DFT results

| compound | space group | theory | remark | magnetic moment [μB per atom] | lab value |
|---|---|---|---|---|---|
| Mo3I8 | P21/c | r2SCAN+rVV10 | - | 0.00 | - |
| Sr15MgNb8O24N8 | Cm | r2SCAN meta-GGA | - | 0.00 | - |
| Lu2Au2Sn intermetallic | P4/mbm | r2SCAN meta-GGA | - | 0.00 | - |
| C2 Li1 O6 Y1 | I-42d | r2SCAN meta-GGA | - | 0.00 | - |
| Sn24Ge7O37(SO3) | P1 | r2SCANh | - | 0.00 | - |
| magnesium manganese titanium oxide MgMnTi2O6 | R3 | r2SCAN+U | - | 0.00 | - |
| Pb15CuS48 | Cm | r2SCAN+rVV10 | the magnetic order is undecided | 0.02 | - |
| SnXe7I8F56 | C2/m | r2SCAN+rVV10 | - | 0.00 | - |
| 1T-CrTe2 | P-3m1 | r2SCAN+U+rVV10 | - | 0.00 | saturation moment per atom 0.7 μB (magnetisation) |
| copper magnesium gallium sulfide CuMg2GaS4 | Pmn21 | r2SCAN+rVV10 | - | 0.00 | - |
| yttrium silicide Y5Si4 | P41212 | r2SCAN meta-GGA | the magnetic order is undecided | 0.11 | - |
| ZrCoZn intermetallic | Cmcm | r2SCAN meta-GGA | the magnetic order is undecided | 0.00 | - |
| Hf2Ni21B6 | Fm-3m | r2SCAN meta-GGA | the magnetic order is undecided | 0.02 | - |
| Mg2Pd5Tl intermetallic | Pbam | r2SCAN meta-GGA | - | 0.00 | - |
| BaMg2Cl6 | P-31m | r2SCAN+rVV10 | - | 0.00 | - |
| lanthanum gallium osmium oxide La7Ga16OsO36 | Cm | r2SCAN meta-GGA | the magnetic order is undecided | 0.02 | - |